Computed values

## cubic Cs$_2$CaCdF$_6$ in #225
r²SCAN, Reuss's bound at 300 K results
bulk modulus in the Reuss approximation at T = 300 K from the r2SCAN meta-GGA: 55.5 GPa

## tetragonal Al$_8$Si$_{15}$As$_9$ in #115
r²SCAN, Reuss's bound at 300 K results
bulk modulus in the Reuss approximation at T = 300 K from the r2SCAN meta-GGA: 82.0 GPa

## tetragonal MnNiAl$_2$ in #123
r²SCAN, Reuss's bound at 300 K results
bulk modulus in the Reuss approximation at T = 300 K from the r2SCAN meta-GGA: 108.2 GPa

## Pt2TiO6 in P42/mnm
r²SCAN, Reuss's bound at 300 K results
bulk modulus in the Reuss approximation at T = 300 K from the r2SCAN meta-GGA: 246.0 GPa

## beta-brass (CuZn) in #221
r²SCAN, Reuss's bound at 300 K results
bulk modulus in the Reuss approximation at T = 300 K from the r2SCAN meta-GGA: 124.4 GPa
experiment: bulk modulus 116.2 GPa (298 K, adiabatic)

## HfGeO4 in I41/amd
r²SCAN, Reuss's bound at 300 K results
bulk modulus in the Reuss approximation at T = 300 K from the r2SCAN meta-GGA: 213.7 GPa
experiment: HfGeO4 (I41/a): bulk modulus 242 GPa (high-pressure angle-dispersive powder X-ray diffraction)

## orthorhombic CaPt$_3$O$_6$ in #65
r²SCAN, Reuss's bound at 300 K results
bulk modulus in the Reuss approximation at T = 300 K from the r2SCAN meta-GGA: 198.9 GPa

## orthorhombic TbReCo in #63
r²SCAN, Reuss's bound at 300 K results
bulk modulus in the Reuss approximation at T = 300 K from the r2SCAN meta-GGA: 131.5 GPa

## cubic Dy$_8$CP$_6$ in #225
r²SCAN, Reuss's bound at 300 K results
bulk modulus in the Reuss approximation at T = 300 K from the r2SCAN meta-GGA: 84.4 GPa

## Mg4P6N12S in I-43m
r²SCAN, Reuss's bound at 300 K results
bulk modulus in the Reuss approximation at T = 300 K from the r2SCAN meta-GGA: 149.0 GPa

## rhombohedral Mg$_3$MoO$_6$ in #146
r²SCAN, Reuss's bound at 300 K results
bulk modulus in the Reuss approximation at T = 300 K from the r2SCAN meta-GGA: 140.2 GPa

## FeCoB2 in Pmc21
r²SCAN, Reuss's bound at 300 K results
bulk modulus in the Reuss approximation at T = 300 K from the r2SCAN meta-GGA: 253.2 GPa

## cubic MnCu$_4$Sn in #216
r²SCAN, Reuss's bound at 300 K results
bulk modulus in the Reuss approximation at T = 300 K from the r2SCAN meta-GGA: 117.0 GPa

## orthorhombic MgAl$_2$Nb$_4$O$_{10}$ in #58
r²SCAN, Reuss's bound at 300 K results
bulk modulus in the Reuss approximation at T = 300 K from the r2SCAN meta-GGA: 156.5 GPa

## monoclinic Ca$_3$V$_2$O$_8$ in #15
r²SCAN, Reuss's bound at 300 K results
bulk modulus in the Reuss approximation at T = 300 K from the r2SCAN meta-GGA: 91.7 GPa
experiment: Ca3V2O8 (trigonal whitlockite-related, R3c): bulk modulus 69 GPa (296 K, high-pressure synchrotron powder XRD)

## Cu4AgSn in F-43m
r²SCAN, Reuss's bound at 300 K results
bulk modulus in the Reuss approximation at T = 300 K from the r2SCAN meta-GGA: 113.0 GPa

## orthorhombic YZr$_4$N$_6$ in #63
r²SCAN, Reuss's bound at 300 K results
bulk modulus in the Reuss approximation at T = 300 K from the r2SCAN meta-GGA: 206.5 GPa

## hexagonal Cu$_3$Cd$_2$Zn in #194
r²SCAN, Reuss's bound at 300 K results
bulk modulus in the Reuss approximation at T = 300 K from the r2SCAN meta-GGA: 102.1 GPa

## rhombohedral BeGaBO$_4$ in #148
r²SCAN, Reuss's bound at 300 K results
bulk modulus in the Reuss approximation at T = 300 K from the r2SCAN meta-GGA: 165.0 GPa

## rhombohedral Y$_3$RuO$_6$ in #148
r²SCAN, Reuss's bound at 300 K results
bulk modulus in the Reuss approximation at T = 300 K from the r2SCAN meta-GGA: 159.4 GPa

## tetragonal PtTiO$_4$ in #109
r²SCAN, Reuss's bound at 300 K results
bulk modulus in the Reuss approximation at T = 300 K from the r2SCAN meta-GGA: 236.2 GPa

## orthorhombic ZrSnO$_4$ in #65
r²SCAN, Reuss's bound at 300 K results
bulk modulus in the Reuss approximation at T = 300 K from the r2SCAN meta-GGA: 199.8 GPa

## orthorhombic MnGeO$_4$ in #65
r²SCAN, Reuss's bound at 300 K results
bulk modulus in the Reuss approximation at T = 300 K from the r2SCAN meta-GGA: 239.5 GPa

## rhombohedral YAl(BO$_3$)$_2$ in #148
r²SCAN, Reuss's bound at 300 K results
bulk modulus in the Reuss approximation at T = 300 K from the r2SCAN meta-GGA: 170.0 GPa